Simulation summary

Compound & Space group & Case & Theory & Remark & Result & expt. \\
\hline
CuSbSn & R$\bar{3}$m & - & GGA-PBEsol & - & mean atomic volume 22.4 Å³ per atom & - \\
ordered W$_{0.5}$Mo$_{0.5}$O$_3$ & - & 2D sheet, +1.6% biaxial strain in its plane & TASK & - & electron effective mass m* 0.70 m0 & - \\
Ti$_2$BAs & Cmcm & - & HSE06 hybrid DFT & - & mean atomic volume 13.8 Å³ per atom & - \\
PtCu$_3$Al$_6$ & P3m1 & +2.4% biaxial strain in the (0001) plane & r2SCAN meta-GGA & - & mean atomic volume 15.5 Å³ per atom & - \\
V$_3$RhPt$_4$ & Amm2 & at 8 GPa & r2SCAN meta-GGA & - & mean atomic volume 13.8 Å³ per atom & - \\
Sr$_2$Pt$_2$SiGe$_5$ & Amm2 & - & r2SCAN meta-GGA & - & theoretical band gap 0.00 eV & - \\
NiSi$_2$P$_3$ & Cc & - & BEEF-vdW & - & mean atomic volume 17.6 Å³ per atom & - \\
C$_5$H$_4$N$_2$O$_3$S$_2$ & P$\bar{1}$ & at 2 GPa & r2SCAN+D3(BJ) & - & mean atomic volume 9.9 Å³ per atom & C5H4N2O3S2 (P-1) at ambient pressure: volume = 11.38 Å³/atom (293 K, diffraction) \\
Hg$_6$TeS$_3$Se$_2$ & - & 2D sheet, +0.8% biaxial strain in its plane & r2SCAN meta-GGA & doubtful & E$_{vac}$ − E$_{CBM}$ 4.91 eV & - \\
Mn$_3$WO$_6$ & R$\bar{3}$ & -1.5% uniaxial strain along [11-20] & rSCAN & not the ground state; doubtful & electron effective mass m* 1.77 m0 & - \\
ScTe$_4$ & P4/mcc & - & MACE-MPA-0 (machine-learned potential) & - & mean atomic volume 33.1 Å³ per atom & - \\
ordered In$_{0.625}$Ga$_{0.375}$N & C2/m & - & optPBE-vdW & doubtful: it includes the strain energy of another functional's geometry & E$_f$ 0.18 eV atom⁻¹ & - \\
Nb$_2$Co$_2$SiGe & P$\bar{4}$m2 & - & HSE06 hybrid DFT & - & mean atomic volume 14.6 Å³ per atom & - \\
BeCd$_5$Se$_6$ & P3m1 & - & SevenNet-l3i5 (machine-learned potential) & - & mean atomic volume 28.0 Å³ per atom & - \\
CB4Cl6O & R3m & - & r2SCAN+D3(BJ) & - & theoretical band gap 4.48 eV & - \\
Hf$_4$AlC$_3$ & P6$_3$/mmc & -1% biaxial strain in the (11-20) plane & r2SCAN meta-GGA & - & unit-cell edge length a 3.261 angstrom; lattice parameter c 24.65 angstrom; D$_{calc}$ 11.29 g/cc; avg. NN distance r$_{NN}$ 2.329 angstrom; minimum distance from C to its nearest neighbors 2.209 angstrom; longest C–X distance (X = first-shell neighbor) 2.372 angstrom & - \\
Mg$_4$La$_2$PtCd & Amm2 & - & HSE06 hybrid DFT & - & near-Fermi-level density of states (DOS, window half-width ≈ 0.2 eV) 0.502 states/eV per atom; isotropic shear modulus μ (Hill approximation) 23.55 GPa; isotropic Young's modulus in the Voigt–Reuss–Hill (VRH) scheme 61.03 GPa; VRH Poisson's ratio 0.295; longitudinal acoustic velocity (polycrystalline average) 3.795 km/s; isotropic aggregate V$_S$ 2.045 km/s & - \\
Rh$_4$CuAl$_5$ & P4/mmm & -2.4% biaxial strain in the (001) plane & HSE06 hybrid DFT & doubtful & near-Fermi-level density of states (DOS, window half-width ≈ 0.2 eV) 0.151 states/eV per atom & - \\
La$_2$TaNbO$_8$ & C2 & -1.6% biaxial strain in the (100) plane & HSE06 hybrid DFT & doubtful & reciprocal of the direction-averaged inverse hole effective mass 2.009 m0 & - \\
C$_4$H$_{14}$Br$_2$CoN$_2$O$_6$ & P2$_1$/c & on the lattice of C4H14Cl2CoN2O6 & GGA-PBEsol & without LO-TO splitting & maximum zone-center phonon frequency (no LO-TO splitting) 3379 cm^-1 & - \\
Pt$_2$BiN$_3$ & P2$_1$ & - & r2SCAN meta-GGA & - & near-Fermi-level density of states (DOS, window half-width ≈ 0.4 eV) 0.247 states/eV per atom & - \\
HgTe & F-43m & -3% biaxial strain in the (110) plane & r2SCAN meta-GGA & - & theoretical band gap 0.00 eV & unstrained HgTe (zincblende, F-43m): band gap = 0.0 eV (298 K, zero-gap, direct) \\
KNaSr2Cl6 & R3 & -0.8% biaxial strain in the (10-10) plane & HSE06 hybrid DFT & doubtful & reciprocal of the direction-averaged inverse hole effective mass 1.665 m0 & - \\
ZrPb & Cmcm & - & r2SCAN meta-GGA & - & near-Fermi-level density of states (DOS, window half-width ≈ 0.2 eV) 0.505 states/eV per atom; average Fermi velocity 3.321 10⁵ m/s & - \\
Pb5SnTe6 & C2/m & - & GGA-PBEsol & - & mean atomic volume 32.9 Å³ per atom & - \\
Ag$_2$CdSiS$_2$Se$_2$ & C2 & +1.6% biaxial strain in the (001) plane, other dimensions held & r2SCAN meta-GGA & - & theoretical band gap 0.99 eV & - \\
Sr$_2$CdBi$_2$ & Cmc2$_1$ & on the lattice of Sr2MgBi2 & B3LYP & - & theoretical band gap 0.82 eV & - \\
PtCo4Ni & P3m1 & - & GGA-PBEsol & - & D$_{calc}$ 11.85 g/cc; avg. NN distance r$_{NN}$ 2.447 angstrom; unit-cell edge length a 2.561 angstrom; lattice parameter c 12.08 angstrom; average distance from the Pt site to its 12 nearest neighbors 2.600 angstrom & - \\
SrSiS3 & Pm-3m & - & r2SCAN meta-GGA & - & mean atomic volume 20.2 Å³ per atom & - \\
K2AuCuSe2 & C2/m & - & DFT-LDA & - & reciprocal of the direction-averaged inverse hole effective mass 0.346 m0 & - \\
W$_2$Mo$_2$SeTe$_7$ & P3m1 & - & TASK & doubtful & reciprocal of the direction-averaged inverse hole effective mass 1.373 m0 & - \\
Co3Ni & P63/mmc & - & GGA-PBEsol & - & mean atomic volume 10.3 Å³ per atom & - \\